First-principles data

Crystal; Space group; Theory; Remark; Magnetization M [μB per atom]; measured
Fe2PtNi9; P4/mmm; RPBE; -; 0.95; -
rhombohedral Co3Sn2; R-3m, no. 166; r²SCAN; -; 0.81; -
tetragonal B2FeMo2; P4/mbm, no. 127; SCAN; -; 0.45; -
monoclinic KMnP2S7; C2, no. 5; r²SCAN; -; 0.36; -
trigonal Co6Ir; P-3m1, no. 164; GGA-PBE; -; 1.39; -
hexagonal ReS2Te2Ti; P-6m2, no. 187; MS2; -; 0.11; -
orthorhombic Fe4V; Fmmm, no. 69; r2SCAN+rVV10; doubtful; 1.72; -
Fe2CoSi; P4/mmm; GGA-PBE; -; 1.26; Fe2CoSi (inverse Heusler Xa (Hg2CuTi type), F-43m): saturation moment per atom 1.248 μB